Calculated properties

Formula & Space group & Theory & Mean atomic volume [Å³/atom] & observed \\
\hline
Cu1 Nd1 S2 & P2$_1$/c & r2SCAN meta-GGA & 19.9 & volume 19.83 Å³/atom (diffraction) \\